Simulation summary

Formula  Space group  System  Method  Result  experiment
Hg4SiS6  Cc  -  r2SCAN  atomic volume 23.9 Å3/atom  volume 22.96 Å³/atom (diffraction)
Sr2ZnP2  I4/mmm  -  HSE06  computed band-gap energy 1.12 eV  -
MgGaAlSe4  I-4  -  r2SCAN+rVV10  theoretical density 4.13 g/cm3; signed distance to the hull of all other phases (positive above) 1 meV/atom; E_coh 3.81 eV atom⁻¹  -
CrCoIr2  Pmmn  -  r2SCAN  B0 236 GPa  -
CdGeN2  Pna21  (210) surface  r2SCAN+rVV10  γ_surf 1.79 J/m²  -
MgCrF6  R-3  -  r2SCAN+U  V_avg (vs. Li, lower cutoff 1.5 V) 3.02 V; gravimetric Li capacity (1.5 V lower cut-off) 563 mAh/g; volume change on Li uptake down to 1.5 V 13 %  -
BaCeAu4Ge4  P4mm  -  r2SCAN  atomic volume 21.7 Å3/atom  -
LaNi4Ga  P-6m2  (30-31) surface, no spin  r2SCAN  γ_surf 1.65 J/m²  -
GeI3  R-3  scheme: MBD-FI, parts: molecules  HSE06+TS (on r2SCAN+rVV10's structures)  lattice energy at the HSE06+TS level 106.4 kJ/mol  -
kusachiite (copper bismuth oxide)  -  -  r2SCAN  net magnetic moment μ 0.00 μB/atom  -
NbTe4Br  C2/c  -  r2SCAN+rVV10  ΔHf -0.45 eV atom⁻¹  -
rock-salt calcium oxide  Fm-3m  -  GW (G0W0@r2SCAN)  computed band-gap energy 6.45 eV  band gap 7.0 eV
lithium strontium orthosilicate (Li2SrSiO4)  P3121  -  r2SCAN  elastic shear modulus 62 GPa; Young's modulus 152 GPa  -
scheelite-type CaMoO4  I41/a  -  r2SCAN+rVV10  net magnetic moment μ 0.00 μB/atom  -
C2S7Cl6  P-1  -  HSE06  computed minimum vertical gap between the valence and conduction bands 3.99 eV  -
S  Pnnm  -  r2SCAN+rVV10  ΔHf 0.01 eV atom⁻¹  S (monoclinic β, P21/c): formation enthalpy 0.0031 eV/atom (relative to rhombic sulfur)
Ga4SnSb2Se  I-42m  -  AMSET (on r2SCAN's bands)  electron mobility (μe) of the cell's absorber 11053.6 cm² V⁻¹ s⁻¹; hole drift mobility in the PV cell 341.7 cm² V⁻¹ s⁻¹  -
ScV2O4  I41/amd  -  r2SCAN+U  theoretical density 4.41 g/cm3; signed distance to the hull of all other phases (positive above) 27 meV/atom; density of states at the Fermi level 0.14 per eV per atom  -
NaSi2N3  Cmc21  (110) facet  r2SCAN+rVV10  γ_surf 1.74 J/m²  -
NiV9O15  P-1  -  r2SCAN  atomic volume 9.9 Å3/atom  -
Cr3P  I-4  -  PBEsol  theoretical density 6.92 g/cm3; signed distance to the hull of all other phases (positive above) -55 meV/atom; density of states at the Fermi level 0.91 per eV per atom  density 6.501 g/cm³ (X-ray)
TbMgCo4  F-43m  -  r2SCAN  ΔHf -0.08 eV atom⁻¹  -
CaPd3P2  C2/m  -  r2SCAN  theoretical density 7.02 g/cm3; signed distance to the hull of all other phases (positive above) 31 meV/atom; E_coh 4.36 eV atom⁻¹; density of states at the Fermi level 0.45 per eV per atom  -
CrB-type scandium monosilicide  -  -  r2SCAN  theoretical density 3.36 g/cm3; signed distance to the hull of all other phases (positive above) -79 meV/atom; E_coh 5.21 eV atom⁻¹; density of states at the Fermi level 0.49 per eV per atom  density 3.363 g/cm³ (X-ray)